Computed values

Q: What does GGA-PBEsol give for CdGa$_2$Se$_4$ (C2)?
A: The computed band gap is 1.36 eV.
Measurements on CdGa2Se4 (I-4) find a band gap of 2.43 eV.